First-principles data

BaCdCu2Zn (I-4m2), on the lattice of BaCdAu2Zn; SevenNet-l3i5 (machine-learned potential) (remark: without LO-TO splitting); highest phonon wavenumber at q = 0 (without LO–TO splitting) 92 cm^-1
Ca₄NPTe (Cmcm, no. 63); r2SCAN+rVV10; mh* (harmonic average over directions) 0.356 m_0
AgCuGa₂ (I-4m2, no. 119); r²SCAN; density 8.451 g/cm3; average distance from each atom to its closest neighbor 2.769 angstrom; unit-cell parameter a 3.916 angstrom; lattice constant c 7.967 angstrom; average of the 12 shortest interatomic distances from the Ga site 2.785 angstrom
AlAuCd₂Se₄ (I-42m, no. 121); r²SCAN (remark: without LO-TO splitting); highest phonon wavenumber at q = 0 (without LO–TO splitting) 343 cm^-1
LaO (I-43m, no. 217); SOGGA; average volume per atom 25.1 Å3/atom
Be₃PbSSe₂Te (Cm, no. 8); MACE-MPA-0 (machine-learned potential); heat of formation -0.43 eV/atom
RuZr (R-3m, no. 166); MS2; density of states within about 0.4 eV of the Fermi energy 0.310 states/eV per atom
BaSe₃ (P-42₁m, no. 113), +2.4% uniaxial strain along [100]; r²SCAN; average volume per atom 29.2 Å3/atom; vs experimental value: unstrained BaSe3 (P-421m): volume = 28.15 Å³/atom (diffraction)
NbCo4Ga (F-43m); HSE; theoretical band gap 0.00 eV
Mo4SeTe7 (Cm); rev-vdW-DF2; heat of formation -0.22 eV/atom
BiGaGe₃Te₆ (R3m, no. 160); rev-vdW-DF2 (remark: doubtful: it includes the strain energy of another functional's geometry); heat of formation -0.14 eV/atom
Li₃NbSe₂Te₂ (Cmm2, no. 35); GGA-PBEsol; average volume per atom 32.0 Å3/atom
Al₂BrIS₂ (Pmm2, no. 25); r2SCAN+D3(BJ); heat of formation -1.25 eV/atom
GePb₄Sn₃ (Cmm2, no. 35); r²SCAN; largest Pb–ligand distance in the first coordination shell 2.973 angstrom
Al₅GaN₄P₂ (P3m1, no. 156); PET-MAD-S 1.6 (machine-learned potential); Hill-averaged shear modulus GH 74.63 GPa; Hill Young's modulus EH 191.6 GPa; elastic modulus C11 233.2 GPa; elastic modulus C12 88.72 GPa; elastic modulus C13 99.56 GPa; elastic modulus C33 294.9 GPa
LiRbSe₂Zn (I-4m2, no. 119); PBEsol+D3; me* 0.18 m_0
MnTaV₂ (Immm, no. 71); r²SCAN; frequency of the lowest Γ-point optical mode (negative values denote imaginary frequencies) 171.8 cm^-1
CKN (Pnma, no. 62); GGA-PBEsol; average volume per atom 38.4 Å3/atom
Ag₂GeSnTe₄ (Fmm2, no. 42); PET-OMat-S (machine-learned potential); average volume per atom 33.8 Å3/atom
ScPtCu (Cmcm); r2SCAN+rVV10; heat of formation -0.86 eV/atom
Bi₂Br₄ClI (Cm, no. 8); rVV10 (remark: doubtful); mh* (harmonic average over directions) 1.527 m_0
Ge₂Pd₂PtRu (P-4m2, no. 115); r²SCAN; average volume per atom 15.8 Å3/atom
K2TeO4 (I4/mmm); SevenNet-l3i5 (machine-learned potential); bulk modulus B0 54 GPa
Sr2SH2 (P-3m1); PET-OMAD-S (machine-learned potential); heat of formation -1.22 eV/atom
C₇Si₄Ti₃ (R3m, no. 160), +2% biaxial strain in the (10-10) plane; PET-OMat-S (machine-learned potential); average volume per atom 12.0 Å3/atom
Ga2AlBSb4 (R3m); PET-MAD-S 1.6 (machine-learned potential); heat of formation 0.01 eV/atom
La2BiAs (R-3m); PET-OMAD-S (machine-learned potential); bulk modulus B0 52 GPa
Br₃ClKOV (P1, no. 1), +1.5% biaxial strain in the (001) plane; GGA-PBEsol; frequency of the lowest Γ-point optical mode (negative values denote imaginary frequencies) 50.81 cm^-1
SeSr₂Te (R3m, no. 160); HSE (remark: doubtful: it includes the strain energy of another functional's geometry); heat of formation -2.02 eV/atom
TiPdSi (F-43m); GGA-PBEsol; average volume per atom 16.3 Å3/atom
Ag2VPO6 (C2/m); DD-r2SCANH; theoretical band gap 3.86 eV
NbO₃Sr (P4/mbm, no. 127); AM05; density of states within about 0.2 eV of the Fermi energy 0.245 states/eV per atom